Within PBEsol+U, CaMnF6 [R-3] is found to have a net moment of 0.38 μB/atom. In4Al2P3As3 [P3m1] was studied in PET-MAD-S 1.6 (machine-learned potential) (remark: without LO-TO splitting), where its top optical phonon equals 395 cm-1. the magnesium tin oxide Mg6SnO8 [Fm-3m] (+1.5% biaxial strain in the (001) plane, other dimensions held) was studied in MACE-MPA-0 (machine-learned potential), where its energy relative to the unstrained cell equals 4.200 meV/atom and its mean in-plane stress, positive in tension equals 3.962 GPa. Within DFT-PBEsol, gallium phosphide [Pa-3] is found to have a bulk modulus of 81 GPa. As measured, GaP (zincblende, F-43m) has a bulk modulus of 88.7 GPa. Within DFT-r2SCAN, Sc8AlInBi2N4 [Imm2] (+3% biaxial strain in the (001) plane) is found to have a longest distance from In to its first shell of neighbours of 3.421 Å and a strain normal to the (001) plane of -1.720 %. Within DFT (LDA), the iron tin sulfide Fe3SnS2 [P63/mmc] is found to have a volume of 16.1 Å³/atom. the La-Ni-Ga compound LaNi2Ga [P63/mmc] was studied in SevenNet-l3i5 (machine-learned potential), where its energy of formation equals -0.53 eV/atom. Within MACE-MPA-0 (machine-learned potential), Ge2S2TeSe [Pmc21] (remark: doubtful: it includes the strain energy of another functional's geometry) is found to have an energy of formation of -0.12 eV/atom. the Na-Ba-Zn-Bi compound NaBaZnBi [F-43m] (on the lattice of NaBaHgBi) was studied in DFT-HSE06, where its calculated smallest direct gap equals 0.947 eV. C18H10Te4 [P-1] was studied in PET-OMat-S+D3(BJ) (machine-learned potential), where its lowest optical phonon at the zone centre (negative if imaginary) equals 32.87 cm⁻¹. MgCd2Sn2S5 [R-3m] was studied in DFT-PBEsol, where its energy of formation equals -0.69 eV/atom. Within r2SCAN+D3(BJ), the manganese niobium sulfide MnNbS4 [P2/m] is found to have a mean distance from the Mn site to its 6 nearest neighbours of 2.397 Å. cubic BaFeO3 [Pm-3m] (-1.2% uniaxial strain along [111]) was studied in DFT-PBEsol, where its net moment equals 0.70 μB/atom. As measured, unstrained BaFeO3 (cubic perovskite, Pm-3m) has a saturation moment per atom of 0.7 μB (powder, in a saturating field, magnetisation). Within PBEsol+D3, Te [P3121] (+1.8% shear strain between [11-20] and [1-100]) is found to have an energy relative to the unstrained cell of 1.100 meV/atom and a shear stress of 0.596 GPa. the magnesium cadmium zinc sulfide Mg2CdZnS4 [P3m1] was studied in TPSS, where its hole mass (harmonic mean over directions) equals 0.584 m_e. the tantalum nickel silicide TaNi3Si2 [C2/m] was studied in DFT-r2SCAN, where its density equals 9.297 g/cm³, its mean distance to the nearest neighbour equals 2.284 Å, its lattice constant a equals 14.78 Å, its lattice constant b equals 3.601 Å, its lattice constant c equals 8.780 Å and its β of the conventional cell equals 108.7 °. Within DFT-PBEsol, L12 TiPd3 [Pm-3m] (+2.4% biaxial strain in the (111) plane) is found to have an energy relative to the unstrained cell of 19.59 meV/atom and a mean in-plane stress, positive in tension of 8.685 GPa. Within vdW-DF-C09, the Ti-Mo-Co-Al compound Ti3MoCo3Al [P-6m2] (remark: doubtful: it includes the strain energy of another functional's geometry) is found to have an energy of formation of -0.06 eV/atom. the silver iodide AgI3 [R-3m] was studied in LAK, where its calculated smallest direct gap equals 0.554 eV. SnAu2SbBi2 [Cm] (at 2 GPa) was studied in HISS+SOC (remark: doubtful: the k-mesh, or the interpolation on it, may be too coarse), where its density of states within about 0.2 eV of the Fermi level equals 0.326 states/eV per atom. the Co-Pd compound CoPd7 [Fm-3m] (on the lattice of CoFe7) was studied in DFT-HSE06, where its bulk modulus equals 368 GPa. Within DFT-HSE06, CaSrSTe [R3m] is found to have a volume of 29.8 Å³/atom. CuC2N3 [Cmcm] (+3.6% shear strain between [001] and [100]) was studied in DFT-r2SCAN (remark: doubtful), where its hole mass (harmonic mean over directions) equals 1.012 m_e. Within DD-RSH-CAM, Ag2MgCl2Br2 [Cmmm] is found to have a calculated smallest direct gap of 3.755 eV.